First-principles data

* Ba2ZnN2 (space group I4/mmm): PBEsol density 5.516 g/cm³, mean distance to the nearest neighbour 2.143 Å, lattice constant a 4.149 Å, lattice constant c 12.87 Å, mean distance from the Ba site to its 5 nearest neighbours 2.876 Å [experiment: a = 4.152, c = 13.055 Å (diffraction)]
* Mo4Se5Te3 (space group P3m1): PBE+D3(BJ) density 7.539 g/cm³, mean distance to the nearest neighbour 2.580 Å, lattice constant a 3.358 Å, lattice constant c 26.19 Å, mean distance from the Mo site to its 6 nearest neighbours 2.601 Å
* TaVO5 (space group Pm): PBEsol density 6.005 g/cm³, mean distance to the nearest neighbour 1.813 Å, lattice constant a 3.786 Å, lattice constant b 3.628 Å, lattice constant c 6.425 Å, β of the conventional cell 102.3 °
* Fe2AlB2 (space group Cmmm): PBEsol density 5.983 g/cm³, mean distance to the nearest neighbour 1.996 Å, lattice constant a 2.895 Å, lattice constant b 11.00 Å, lattice constant c 2.795 Å, mean distance from the Fe site to its 6 nearest neighbours 2.126 Å [experiment: a = 2.923, b = 11.027, c = 2.865 Å (powder XRD, on the paper's own axes)]
* RhCo3 (space group Cmc21): PBE density 9.781 g/cm³, mean distance to the nearest neighbour 2.515 Å, lattice constant a 8.271 Å, lattice constant b 5.137 Å, lattice constant c 4.471 Å, mean distance from the Rh site to its 12 nearest neighbours 2.568 Å
* AgBi (space group Fm-3m): PBEsol density 10.58 g/cm³, mean distance to the nearest neighbour 2.918 Å, lattice constant a 5.837 Å, mean distance from the Ag site to its 6 nearest neighbours 2.918 Å
* tetragonal SnTiO3: PBEsol density 5.512 g/cm³, mean distance to the nearest neighbour 1.953 Å, lattice constant a 3.795 Å, lattice constant c 4.489 Å, mean distance from the Sn site to its 8 nearest neighbours 2.581 Å
* HfWN2 (space group P4/mmm): PBE density 14.80 g/cm³, mean distance to the nearest neighbour 2.219 Å, lattice constant a 3.138 Å, lattice constant c 4.447 Å, mean distance from the W site to its 6 nearest neighbours 2.220 Å
* wurtzite BeSe: r2SCAN density 4.230 g/cm³, mean distance to the nearest neighbour 2.236 Å, lattice constant a 3.643 Å, lattice constant c 6.010 Å, shortest distance from Be to another atom 2.236 Å [experiment: BeSe (sphalerite, F-43m): density = 4.315 g/cm³]
* Ni (space group Fd-3m), at p = 4.5 GPa: PBEsol density 9.137 g/cm³, mean distance to the nearest neighbour 2.374 Å, shortest distance from Ni to another atom 2.245 Å [experiment: Ni (fcc, Fm-3m) at ambient pressure: density = 8880 kg/m³]
* SnC (space group P63mc): PBEsol density 6.813 g/cm³, mean distance to the nearest neighbour 2.178 Å, lattice constant a 3.557 Å, lattice constant c 17.44 Å, mean distance from the Sn site to its 4 nearest neighbours 2.179 Å
* HgBe3S2Se2 (space group Pmm2): r2SCAN density 5.085 g/cm³, mean distance to the nearest neighbour 2.223 Å, lattice constant a 3.651 Å, lattice constant b 3.685 Å, lattice constant c 10.91 Å, mean distance from the Be site to its 4 nearest neighbours 2.198 Å
* Li4VH4 (space group I4/m): PBEsol (remark: not the ground state) density 1.627 g/cm³, mean distance to the nearest neighbour 1.916 Å, lattice constant a 6.471 Å, lattice constant c 4.033 Å, mean distance from the V site to its 4 nearest neighbours 1.866 Å
* CoGa2O4 (space group Fd-3m), +2% uniaxial strain along [110]: PBE density 5.737 g/cm³, mean distance to the nearest neighbour 2.001 Å, shortest distance from Co to its first shell of neighbours 1.991 Å, longest distance from Co to its first shell of neighbours 2.005 Å, mean transverse strain -0.609 %
* CuSnO2 (space group P4mm): PBE+D3(BJ) density 5.895 g/cm³, mean distance to the nearest neighbour 2.034 Å, lattice constant a 3.858 Å, lattice constant c 4.055 Å, mean distance from the Cu site to its 4 nearest neighbours 1.959 Å
* Ag2S (space group Fm-3m): PBEsol density 7.296 g/cm³, mean distance to the nearest neighbour 2.636 Å, lattice constant a 6.087 Å, mean distance from the Ag site to its 4 nearest neighbours 2.636 Å [experiment: density = 6.68 g/cm³ (high-argentite, I, cubic, 873 K, X-ray density), a = 6.269 Å (high argentite, cubic)]
* In (space group R-3m): PBEsol density 7.438 g/cm³, mean distance to the nearest neighbour 3.302 Å, lattice constant a 3.312 Å, lattice constant c 24.28 Å, mean distance from the In site to its 12 nearest neighbours 3.310 Å [experiment: In (face-centred tetragonal, I4/mmm): density = 7.3 g/cm³ (293 K)]
* Ag2BiSn (space group P-6m2): PBE density 9.312 g/cm³, mean distance to the nearest neighbour 3.044 Å, lattice constant a 3.445 Å, lattice constant c 9.428 Å, mean distance from the Bi site to its 12 nearest neighbours 3.305 Å
* HfTiSi2 (space group Pmmm): PBEsol density 7.540 g/cm³, mean distance to the nearest neighbour 2.679 Å, lattice constant a 3.738 Å, lattice constant b 3.839 Å, lattice constant c 4.336 Å, mean distance from the Hf site to its 12 nearest neighbours 2.812 Å
* Ca2NbSnO6 (space group Pmm2): PBEsol density 4.856 g/cm³, mean distance to the nearest neighbour 2.073 Å, lattice constant a 4.029 Å, lattice constant b 8.036 Å, lattice constant c 4.095 Å, mean distance from the Nb site to its 5 nearest neighbours 1.989 Å
* LaIn2N3 (space group P-3m1): PBE density 7.674 g/cm³, mean distance to the nearest neighbour 2.441 Å, lattice constant a 3.522 Å, lattice constant c 8.269 Å, mean distance from the La site to its 6 nearest neighbours 2.521 Å
* KYZr2O6 (space group P4/mmm): PBEsol density 4.984 g/cm³, mean distance to the nearest neighbour 2.194 Å, lattice constant a 4.055 Å, lattice constant c 8.236 Å, mean distance from the Y site to its 12 nearest neighbours 2.715 Å
* TaMoS4 (space group Pm): PBE+D3(BJ) density 6.310 g/cm³, mean distance to the nearest neighbour 2.421 Å, lattice constant a 5.614 Å, lattice constant b 3.235 Å, lattice constant c 6.167 Å, β of the conventional cell 107.8 °
* Fe4P (space group Pm-3m): PBEsol density 6.205 g/cm³, mean distance to the nearest neighbour 2.211 Å, lattice constant a 4.083 Å, mean distance from the P site to its 6 nearest neighbours 2.042 Å [experiment: Fe4P (amorphous): density = 7.13 g/cm³]
* Te2SeO9 (space group P-3m1): PBE density 4.857 g/cm³, shortest distance from Se to its first shell of neighbours 1.833 Å, longest distance from Se to its first shell of neighbours 1.833 Å
* Co3Pd (space group C2/m): PBE density 9.624 g/cm³, mean distance to the nearest neighbour 2.497 Å, lattice constant a 8.528 Å, lattice constant b 2.610 Å, lattice constant c 4.477 Å, β of the conventional cell 101.3 °
* Li2CoGeO4 (space group P2/m): PBEsol density 4.936 g/cm³, mean distance to the nearest neighbour 1.974 Å, lattice constant a 5.076 Å, lattice constant b 2.858 Å, lattice constant c 5.189 Å, β of the conventional cell 110.6 °
* BiScSe2Te (space group R3m): PBE+D3(BJ) density 6.578 g/cm³, mean distance to the nearest neighbour 2.823 Å, lattice constant a 4.040 Å, lattice constant c 28.90 Å, mean distance from the Sc site to its 6 nearest neighbours 2.829 Å
* Ru3Co (space group Pmm2): r2SCAN density 11.67 g/cm³, mean distance to the nearest neighbour 2.586 Å, lattice constant a 2.682 Å, lattice constant b 4.184 Å, lattice constant c 4.591 Å, mean distance from the Co site to its 12 nearest neighbours 2.625 Å
* Fe5Ni3 (space group Cmmm): PBE density 8.210 g/cm³, mean distance to the nearest neighbour 2.425 Å, lattice constant a 6.011 Å, lattice constant b 7.815 Å, lattice constant c 3.921 Å, mean distance from the Ni site to its 8 nearest neighbours 2.488 Å
* t-HfO2: PBE density 10.29 g/cm³, mean distance to the nearest neighbour 2.081 Å, lattice constant a 3.605 Å, lattice constant c 5.229 Å, shortest distance from Hf to another atom 2.081 Å [experiment: HfO2 (tetragonal, P42/nmc): density = 10 g/cm³ (high-temperature form)]
* SiSn (space group P-3m1): PBEsol density 4.605 g/cm³, mean distance to the nearest neighbour 2.533 Å, lattice constant a 4.149 Å, lattice constant c 7.100 Å, mean distance from the Sn site to its 4 nearest neighbours 2.691 Å